First-principles data

Q: What does DD-r2SCANH with spin-orbit coupling give for AgVCl6 (R-3)?
A: The smallest vertical gap relative to the band gap E_g, both from DD-r2SCANH is 0.03 eV.

Task: estimate the DFT-PBE result for RbNaLi3Br5 (P21).
Answer: volume 31.6 Å³ per atom

Task: estimate the G0W0 from r2SCAN, before the exciton result for LuInN2 (R-3m).
Answer: calculated G₀W₀ quasiparticle gap (excitonic effects neglected) 2.44 eV

Q: What does r2SCAN+rVV10 give for gamma-cuprous chloride?
A: The calculated direct gap E_g^dir is 0.95 eV.
Experimentally, it has a band gap of 3.4 eV.

Task: estimate the r2SCAN+rVV10 result for Ti2ClF5 (Amm2).
Answer: total magnetic moment per atom 0.25 μ_B/atom

Q: What does r2SCAN+U+rVV10 give for zinc manganite (ZnMn2O4) (Fddd)?
A: The volume is 10.7 Å³ per atom.
As measured, ZnMn2O4 (I41/amd) has a volume of 10.80 Å³/atom (diffraction).

Task: estimate the r2SCAN+rVV10 result for Na2Ga2SnS6 (I-42d).
Answer: ΔE_f -0.93 eV per atom

Task: estimate the r2SCAN+rVV10 result for CoRuP (Pnma).
Answer: ΔE_f -0.35 eV per atom